Mg3Na2P2S (space group #123)
functional: AM05
V/N: 19.2 Å3/atom

MgB2ZrO6 (space group #148), (0001)-plane biaxial strain: -1.5%
functional: PET-OMat-S (machine-learned potential)
energy relative to the unstrained structure: 4.816 meV per atom
mean in-plane stress (negative in compression): -4.936 GPa

Sn4S2TeSe (space group Pm), -2.4% biaxial strain in the (001) plane
functional: HSE06@PBE
remark: doubtful
calculated min. direct gap: 1.007 eV

MnCoNi6 intermetallic (space group #123), under biaxial strain of +4.5% in the (001) plane, other dimensions fixed
functional: GGA-PBE
magnetic moment: 1.19 μB/atom

lead strontium platinum oxide PbSrPt2O6 (space group #187)
functional: r2SCAN meta-GGA
remark: doubtful
reciprocal of the direction-averaged inverse hole effective mass: 2.096 m_0

indium gold aluminum antimonide In3Au2AlSb6 (space group #21)
functional: SevenNet-0 (machine-learned potential)
E_f: -0.09 eV/atom

SnSi3C4 (space group #156), (0001)-plane biaxial strain: -3%
functional: PBE0
calculated min. direct gap: 3.888 eV

tantalum niobium phosphide TaNbP2 (space group #44), +1% strain along [010], no Poisson relaxation
functional: MACE-MPA-0 (machine-learned potential)
energy relative to the unstrained structure: 1.734 meV per atom
uniaxial stress (+ tensile, − compressive): 3.540 GPa

hafnium tantalum carbide HfTa3C4 (space group #47)
functional: GGA-PBE
calculated VBM–CBM gap: 0.00 eV

FeB-type titanium monosilicide, uniaxially strained by -2% along [100]
functional: DFT-LDA
distance from Ti to its farthest first-shell neighbor: 2.699 Å
strain averaged over the two transverse directions: 0.550 %

PtAgNiAl (space group Pmmm)
functional: DFT-LDA
V/N: 13.5 Å3/atom

Ga2PAs (space group P-4m2), -0.5% biaxial strain in the (100) plane
functional: GGA-PBE
reciprocal of the direction-averaged inverse hole effective mass: 0.123 m_0
energy relative to the unstrained structure: 0.578 meV per atom
mean in-plane stress (negative in compression): -0.781 GPa

bismuth sulfide (space group #166)
functional: PBEsol0
calculated VBM–CBM gap: 1.90 eV
measured: Bi2S3 (orthorhombic, Pnma): band gap = 1.3 eV

tungsten molybdenum oxide WMoO6 (space group #38)
functional: r2SCAN+rVV10
remark: doubtful
reciprocal of the direction-averaged inverse hole effective mass: 1.624 m_0

Ca4AsBiO (space group #107)
functional: r2SCAN meta-GGA
bulk modulus K: 51 GPa

GST124, freestanding sheet
functional: GGA-PBEsol
remark: doubtful
E_vac − E_CBM: 4.69 eV

Zn2STe (space group #156)
functional: PET-OMat-S (machine-learned potential)
remark: without LO-TO splitting
highest optical phonon frequency at Γ: 273 cm^-1

magnesium zinc oxide MgZn5O6 (space group #156)
functional: PBE+D3
remark: doubtful: the differences between the cells may be largely numerical noise or rounding
reciprocal of the direction-averaged inverse hole effective mass: 0.672 m_0

osmium iridium sulfide OsIrS4 (space group #10)
functional: GGA-PBE
electronic density of states near the Fermi level (within about 0.2 eV): 0.888 states/eV per atom

Pb2CdSn3Te6 (space group P4/mmm), -1% uniaxial strain along [110]
functional: GGA-PBE
energy relative to the unstrained structure: 1.123 meV per atom
uniaxial stress (+ tensile, − compressive): -1.101 GPa

barium iron niobate (space group #123), (001)-plane biaxial strain: -1.5%
functional: PET-OMat-S (machine-learned potential)
remark: not the ground state
V/N: 13.8 Å3/atom

Ti2PtNiSn2 intermetallic (space group #160)
functional: GGA-PBE
remark: doubtful
reciprocal of the direction-averaged inverse hole effective mass: 0.934 m_0

Zn4S3Te (space group #156)
functional: MACE-MPA-0 (machine-learned potential)
polycrystalline shear modulus in the Voigt-Reuss-Hill approximation: 24.20 GPa
VRH Young's modulus: 63.65 GPa
single-crystal elastic constant C11: 88.36 GPa
single-crystal elastic constant C12: 43.16 GPa
single-crystal elastic constant C13: 34.47 GPa
single-crystal elastic constant C33: 116.7 GPa

Sn2HfGeSb4 (space group Cm)
functional: GGA-PBE
E_f: 0.22 eV/atom

Sc5BN6 (space group P3m1)
functional: r2SCAN meta-GGA
V/N: 13.2 Å3/atom

molybdenum lead sulfide MoPbS4 (space group #65)
functional: PET-OMAD-S (machine-learned potential)
min. optical phonon freq. at Γ (imag. as negative): -97.23 cm^-1

Ca2Mn2N (space group P4/mmm), -0.5% biaxial strain in the (001) plane
functional: CHGNet 0.3.0 (machine-learned potential)
energy relative to the unstrained structure: 0.343 meV per atom
mean in-plane stress (negative in compression): -0.518 GPa

η-AuSn4 (space group #68), (010)-plane biaxial strain: +1.5%
functional: r2SCAN meta-GGA
a-axis lattice constant: 6.589 Å
lattice constant b: 11.80 Å
lattice constant c: 6.633 Å
mass density: 8.650 g/cc
mean NN distance: 2.907 Å
distance from tin to the closest atom in its first coordination shell: 2.907 Å
measured: AuSn4 (Ccce): a = 6.516 Å (298 K, Bond X-ray diffractometry, on the paper's own axes); unstrained AuSn4 (η, PtSn4 type, Aea2): density = 9.2 g/cm³

NiCoAl (space group F-43m)
functional: MACE-MPA-0 (machine-learned potential)
V/N: 13.9 Å3/atom

W2NiCuAl4 (space group P4/mmm)
functional: PET-OMat-S (machine-learned potential)
V/N: 14.3 Å3/atom

sederholmite (nickel selenide), (0001)-plane biaxial strain: +2%
functional: PBE+rVV10L
calculated VBM–CBM gap: 0.00 eV

LuPtSn2 intermetallic (space group #123)
functional: MACE-MPA-0 (machine-learned potential)
V/N: 21.5 Å3/atom